ordered NbMo$_{0.5}$W$_{1.5}$ (space group P3m1, no. 156) was studied in DFT (PBEsol), where its electronic density of states near the Fermi level (within about 0.4 eV) equals 0.515 states/eV per atom.

The $\mathrm{Zr_{Hf}}$ defect in C$_{3}$HfTi$_{2}$ (space group P$\bar{3}$m1, no. 164) (1 out of 4) was studied in AM05, where its electronic density of states near the Fermi level (within about 0.4 eV) equals 0.161 states/eV per atom.

Within DFT (r2SCAN), Ba substituting for Ac (8-fold site) in LiAc4HgGe2 (space group R-3m) (6.25% Ba) is found to have an electronic density of states near the Fermi level (within about 0.4 eV) of 0.781 states/eV per atom.

A neutral Hf-on-Zr antisite (14-fold site) in Hf3Zr3Al2N2 (space group Amm2) (30-atom cell) was studied in DFT (PBE), where its electronic density of states near the Fermi level (within about 0.4 eV) equals 0.523 states/eV per atom.

Within DFT-LDA, the $\mathrm{Co_{V}}$ defect (site 1 of 2) in N$_{2}$VW (space group P$\bar{6}$m2, no. 187) (11.1% Co doping) is found to have an electronic density of states near the Fermi level (within about 0.4 eV) of 0.451 states/eV per atom, a DOS spin polarization near E$_{F}$ of -6.09 %, a net spin magnetization integrated over the cell of 1.725 μ_B and a maximum spin magnetic moment on a single atom of 1.211 μ_B.

Within revTPSS, the $\mathrm{C_{N}}$ defect in osbornite (NTi) (1 out of 16) is found to have an electronic density of states near the Fermi level (within about 0.4 eV) of 0.395 states/eV per atom.

Within DFT (PBEsol), the neutral $\mathrm{V_{Al}}$ defect (6-fold site) in Al$_{4}$Tb (space group Imma, no. 74) (30-atom supercell) (remark: doubtful) is found to have an electronic density of states near the Fermi level (within about 0.4 eV) of 1.374 states/eV per atom and a DOS spin polarization near E$_{F}$ of -76.34 %.

Within DFT (PBE), the neutral $\mathrm{V_{Nb}}$ defect (site 2 of 2) in CrN$_{2}$Nb$_{2}$W (space group P4mm, no. 99) (24-atom supercell) is found to have an electronic density of states near the Fermi level (within about 0.4 eV) of 0.456 states/eV per atom.

BiNaY (space group I4/mmm, no. 139) was studied in DFT (PBEsol), where its electronic density of states near the Fermi level (within about 0.4 eV) equals 0.460 states/eV per atom.

Ca2Cd2AlAs (space group P-6) was studied in DFT (PBEsol), where its electronic density of states near the Fermi level (within about 0.4 eV) equals 0.291 states/eV per atom.

Within rev-vdW-DF2, the neutral $\mathrm{V_{Mo}}$ defect (site 2 of 2) in Mo$_{2}$NbS$_{8}$W (space group P3m1, no. 156) (36-atom supercell) is found to have an electronic density of states near the Fermi level (within about 0.4 eV) of 0.427 states/eV per atom.

Within DFT (r2SCAN), the neutral $\mathrm{V_{Hf}}$ defect in HfN (space group P6$_{3}$/mmc, no. 194) (36-atom supercell) (remark: doubtful: the average over energy may be far from the value at the Fermi level itself, and can even change the other way) is found to have an electronic density of states near the Fermi level (within about 0.4 eV) of 0.229 states/eV per atom.

AlAs$_{3}$Ni$_{4}$ (space group P$\bar{6}$m2, no. 187) was studied in DFT (PBEsol), where its electronic density of states near the Fermi level (within about 0.4 eV) equals 0.525 states/eV per atom.

Mo1 Nb2 Re1 S8 (space group Pmm2) was studied in r2SCAN+rVV10, where its electronic density of states near the Fermi level (within about 0.4 eV) equals 0.479 states/eV per atom.

Nb$_{2}$Ru$_{9}$Ta (space group P$\bar{3}$m1, no. 164) was studied in PW91, where its electronic density of states near the Fermi level (within about 0.4 eV) equals 1.094 states/eV per atom.

Within DFT (r2SCAN), C38-type AlGeMn is found to have an electronic density of states near the Fermi level (within about 0.4 eV) of 0.355 states/eV per atom, a DOS spin polarization near E$_{F}$ of 26.45 % and a maximum spin magnetic moment on a single atom of 2.410 μ_B. When it is measured, the ordered moment is 1.4 μB (powder, for Mn, neutron diffraction).

Within DFT (r2SCAN), Al$_{3}$Si$_{5}$Ti$_{4}$ (space group Cm, no. 8) is found to have an electronic density of states near the Fermi level (within about 0.4 eV) of 0.417 states/eV per atom and a mixing energy relative to TiSi$_{2}$ and TiAl$_{2}$ in the Cmcm structure of -11.23 meV/atom.

The $\mathrm{B_{N}}$ defect (site 2 of 2) in delta-MoN (space group P6$_{3}$mc, no. 186) (12.5% B doping) was studied in DFT (PBEsol), where its electronic density of states near the Fermi level (within about 0.4 eV) equals 0.470 states/eV per atom.

As substituting for Se in 1T-TiSe2 (space group P-3m1) (1 in 18) was studied in r2SCAN+D3(BJ), where its electronic density of states near the Fermi level (within about 0.4 eV) equals 0.237 states/eV per atom.

Within DFT (r2SCAN), L12 Au$_{3}$Cu is found to have an electronic density of states near the Fermi level (within about 0.4 eV) of 0.278 states/eV per atom.

The $\mathrm{Sn_{Ta}}$ defect in Ta (space group Im$\bar{3}$m, no. 229) (1 out of 32) was studied in r2SCAN+rVV10, where its electronic density of states near the Fermi level (within about 0.4 eV) equals 1.149 states/eV per atom.

The neutral $\mathrm{Co_{Hf}}$ defect in CoHfNiSi$_{2}$ (space group C2/m, no. 12) (30-atom supercell) was studied in DFT (r2SCAN), where its electronic density of states near the Fermi level (within about 0.4 eV) equals 0.489 states/eV per atom, its DOS spin polarization near E$_{F}$ equals 5.67 %, its net spin magnetization integrated over the cell equals 6.331 μ_B and its maximum spin magnetic moment on a single atom equals 1.333 μ_B.

Within DFT (r2SCAN), GeHf$_{2}$ (space group I4/mcm, no. 140) is found to have an electronic density of states near the Fermi level (within about 0.4 eV) of 0.362 states/eV per atom.

Within DFT (PBEsol), the $\mathrm{O_{C}}$ defect in hexagonal CW (space group P$\bar{6}$m2, no. 187) (1 out of 18) is found to have an electronic density of states near the Fermi level (within about 0.4 eV) of 0.108 states/eV per atom.